r2SCAN+rVV10 run on SrIn₂NpBr₈ [P2/m] finished: average volume per atom = 37.3 Å³ per atom
r2SCAN run on AlAsO₄ [Cmmm] finished: average volume per atom = 8.9 Å³ per atom [experiment: AlAsO4 (P3121): volume 13.61 Å³/atom (173 K, diffraction)]
r2SCAN+rVV10 run on NaTlCeS3 [P21/m] finished: average volume per atom = 25.2 Å³ per atom
r2SCAN+U run on SmUO4 [R-3m] finished: average volume per atom = 13.3 Å³ per atom
r2SCAN run on La2Pd4Pt2Ge [I4/mmm] finished: average volume per atom = 19.3 Å³ per atom
r2SCAN run on Fe5Ge2 [P63cm] finished: average volume per atom = 12.7 Å³ per atom
r2SCAN run on Mo₅B₃ [I4/mcm] finished: average volume per atom = 11.7 Å³ per atom
r2SCAN run on Ag₁₂Sb₄S₁₃ [I4̄3m] finished: average volume per atom = 24.1 Å³ per atom
r2SCAN run on Gd2HfO5 [C2/c] finished: average volume per atom = 14.5 Å³ per atom
r2SCAN run on TiNi4Zn5 [P4/mmm] finished: average volume per atom = 12.3 Å³ per atom
r2SCAN run on Ca3Ni3Zn8 [Immm] finished: average volume per atom = 17.0 Å³ per atom
r2SCAN run on ZnIrTeO₆ [P3̄1c] finished: average volume per atom = 11.3 Å³ per atom
r2SCAN+rVV10 run on Cs₃Gd₂Cl₉ [P3̄m1] finished: average volume per atom = 32.2 Å³ per atom
r2SCAN run on SrCu₂Zn₂ [C2/c] finished: average volume per atom = 19.5 Å³ per atom
r2SCAN+rVV10 run on Mg₅O₄(OH)₂ [P3̄m1] finished: average volume per atom = 8.7 Å³ per atom
r2SCAN+U+rVV10 run on Tl₂FeSbF₆ [P2₁/m] finished: average volume per atom = 17.3 Å³ per atom
r2SCAN run on ZrRh3Si2 [C2/m] finished: average volume per atom = 15.1 Å³ per atom
r2SCAN+rVV10 run on C₁₀H₁₈O₄ [P2₁/c] finished: average volume per atom = 7.8 Å³ per atom
r2SCAN run on MgNi9Ge2 [P4/mmm] finished: average volume per atom = 11.3 Å³ per atom
r2SCAN run on Ti₅IrPt₄ [P4/mmm] finished: average volume per atom = 15.3 Å³ per atom
r2SCAN+U+rVV10 run on BaMnH₂Cl₈ [C2/m] finished: average volume per atom = 23.3 Å³ per atom
r2SCAN+rVV10 run on RbPaTe2Cl [P21/m] finished: average volume per atom = 38.7 Å³ per atom
r2SCAN run on TlHgZrF₇ [Cmcm] finished: average volume per atom = 16.8 Å³ per atom
r2SCAN+rVV10 run on Tl₂PaTe₃ [C2/m] finished: average volume per atom = 36.2 Å³ per atom
r2SCAN run on NiCoS₄ [P2₁/c] finished: average volume per atom = 14.7 Å³ per atom
r2SCAN+rVV10 run on Tl2RuBr6 [P4/mnc] finished: average volume per atom = 29.1 Å³ per atom
r2SCAN run on Ba₃In₂Ge₃ [Cmcm] finished: average volume per atom = 31.0 Å³ per atom
r2SCAN+U run on MgMn₅Ti(PO₄)₆ [P1] finished: average volume per atom = 12.7 Å³ per atom
r2SCAN run on Cs₄Ag₃SrF₁₂ [Im3̄m] finished: average volume per atom = 18.4 Å³ per atom
r2SCAN run on Cu₃Sn₃S₈ [R3̄m] finished: average volume per atom = 19.8 Å³ per atom
r2SCAN run on CaFe₂Ge₂ [C2/m] finished: average volume per atom = 17.1 Å³ per atom
r2SCAN+rVV10 run on AgPuH₂Cl₈ [P1̄] finished: average volume per atom = 24.1 Å³ per atom